SnS3 [P21/m], at 1.5 GPa by HSE06 -> computed energy gap 0.56 eV
Al$_{5}$GaInN$_{7}$ [R3m, No. 160] by LDA -> computed energy gap 1.52 eV
chrome carbide [Cmcm, No. 63], under uniaxial strain of +2.4% in the [010] direction by r2SCAN -> computed energy gap 0.00 eV [observed: unstrained Cr3C2 (Pnma): band gap = 0 eV (metallic, no gap)]
tetragonal strontium nickel tungstate, under uniaxial strain of -2% in the [001] direction by vdW-DF-cx -> computed energy gap 0.62 eV [observed: unstrained Sr2NiWO6 (I4/m): band gap = 3.17 eV (powder, diffuse reflectance)]
Ir$_{4}$MnLu$_{2}$As$_{3}$ [P$\bar{4}$m2, No. 115] by PBEsol (remark: not the ground state) -> computed energy gap 0.00 eV
WTa$_{2}$ZrC$_{4}$ [C2/m, No. 12] by HISS -> computed energy gap 0.00 eV
Sb2In2Se3Te3 [R3m] by HSE06+D3(BJ) (remark: doubtful) -> computed energy gap 0.45 eV
AgK$_{5}$O$_{2}$Se [P4/mmm, No. 123], under uniaxial strain of -2% in the [001] direction by HISS -> computed energy gap 3.27 eV
zinc selenide [I$\bar{4}$3m, No. 217] by evGW0@r2SCAN -> computed energy gap 3.25 eV [observed: ZnSe (F-43m): band gap = 2.7 eV (bulk)]
Bi$_{2}$PbO$_{6}$ [P$\bar{3}$1m, No. 162], constrained to the CaBi$_{2}$O$_{6}$ lattice by r2SCAN -> computed energy gap 0.51 eV [observed: unstrained Bi2PbO6 (PbSb2O6 type, P-31m): band gap = 1.92 eV]
Cr$_{2}$Au$_{2}$O$_{7}$ [C2/m, No. 12], constrained to the Ag$_{2}$Cr$_{2}$O$_{7}$ lattice by r2SCAN (remark: doubtful: the gap is so narrow that the bands may be crossed or inverted) -> computed energy gap 0.11 eV
Sc$_{4}$CSeS$_{2}$ [P$\bar{1}$, No. 2], +2.4% biaxial strain parallel to (001) by PBEsol -> computed energy gap 0.00 eV